Calculated properties

TaV₄Si in Cmmm was studied in DFT (PBEsol), where its average volume per atom equals 13.8 A^3/atom.
Within PET-OMAD-S (machine-learned potential), ordered Hf₁.₅Zr₀.₅V₂C₃N in Pm is found to have an average volume per atom of 10.3 A^3/atom.
Within MACE-MPA-0 (machine-learned potential), WRu₃Ge₄ in R3 is found to have an average volume per atom of 14.7 A^3/atom.
Mg6Sn5Bi in Immm was studied in DFT (PBEsol), where its average volume per atom equals 23.7 A^3/atom.
Within MACE-MPA-0 (machine-learned potential), Sn₄HgSe₅ in C2/m is found to have an average volume per atom of 26.9 A^3/atom.
SrPtAl₂Si in Fmm2 was studied in PET-OMat-S (machine-learned potential), where its average volume per atom equals 19.9 A^3/atom.
Within DFT (r2SCAN), AgSi₂Bi₃ in Cc is found to have an average volume per atom of 31.8 A^3/atom.
Ta₂S in P4/nmm was studied in r2SCAN+D3(BJ), where its average volume per atom equals 16.7 A^3/atom. In experiments on Ta2S (Pbcm), the volume is 17.35 Å³/atom (diffraction).
Np2Pd2In in P4/mbm was studied in DFT (PBEsol) (remark: not the ground state), where its average volume per atom equals 21.2 A^3/atom.
Mg6La2Ge3 in P-62m was studied in PET-OMAD-S (machine-learned potential), where its average volume per atom equals 23.0 A^3/atom.
Mg2Ag3PdAl4 in P1 was studied in DFT (PBEsol), where its average volume per atom equals 16.9 A^3/atom.
Sb₂Se₅ (antimony(V) selenide) in C2/m was studied in rev-vdW-DF2 (remark: doubtful), where its average volume per atom equals 30.7 A^3/atom.
In₂BiSb in P-4m2 was studied in GAM, where its average volume per atom equals 41.1 A^3/atom.
Fe4Si5Ge3 in C2 was studied in optPBE-vdW, where its average volume per atom equals 15.8 A^3/atom.
Mg₂Ga in P6₃/mmc was studied in DFT (PBEsol), where its average volume per atom equals 20.2 A^3/atom. Experimentally, Mg2Ga (P-62c) has a volume of 20.15 Å³/atom (diffraction).
Within DFT (r2SCAN), SrRh₂O₆ in P-31m is found to have an average volume per atom of 13.9 A^3/atom.
Within DFT (r2SCAN), Mn₃FeBC₃ in Pm is found to have an average volume per atom of 8.7 A^3/atom.
Within hybrid DFT (HSE06), Sr₅Au₂O₈ in I4/mmm is found to have an average volume per atom of 15.1 A^3/atom. Experiment gives Sr5Au2O8 (F222) a volume of 14.97 Å³/atom (diffraction).
Within hybrid DFT (HSE06), anti-NiAs-type niobium mononitride is found to have an average volume per atom of 10.6 A^3/atom. When NbN (P63/mmc) is measured, the volume is 10.55 Å³/atom (diffraction).
Within DFT (r2SCAN), Ag₆Ni₂RhAu₃ in Cmmm is found to have an average volume per atom of 15.9 A^3/atom.
BaSbSe2F in P21/c was studied in r2SCAN+D3(BJ), where its average volume per atom equals 27.5 A^3/atom. In experiments on BaSbSe2F (P-1), the volume is 26.88 Å³/atom (293 K, diffraction).
LaNi₂SbN in Cmcm was studied in hybrid DFT (HSE06), where its average volume per atom equals 16.1 A^3/atom.
Within rev-vdW-DF2, PtNiS4 in P2/m is found to have an average volume per atom of 16.6 A^3/atom.
Within SevenNet-l3i5 (machine-learned potential), ordered Hf₂CoNiSi₀.₅Ge₃.₅ in Cm is found to have an average volume per atom of 15.7 A^3/atom.
Within DFT (r2SCAN), HfTaNb in I4mm is found to have an average volume per atom of 19.4 A^3/atom.
AgInS₂O₈ in C2/m was studied in MACE-MPA-0 (machine-learned potential), where its average volume per atom equals 14.7 A^3/atom.
CsKO8Cl2 in R-3m was studied in DFT (r2SCAN), where its average volume per atom equals 16.9 A^3/atom.
TiMoSi in P-62m was studied in PET-OMat-S (machine-learned potential), where its average volume per atom equals 15.2 A^3/atom.
Within BEEF-vdW, MgNbFeNi in F-43m is found to have an average volume per atom of 14.1 A^3/atom.
ordered Zr₀.₇₅Ti₀.₂₅NH in I4mm was studied in PET-MAD-S 1.6 (machine-learned potential), where its average volume per atom equals 11.3 A^3/atom.
Within DFT (r2SCAN), ordered NaLiMg₀.₅Zn₀.₅Te₂ in Cm is found to have an average volume per atom of 27.2 A^3/atom.
Within r2SCAN+D3(BJ), Hf5S8Se2 in C2/m is found to have an average volume per atom of 23.0 A^3/atom.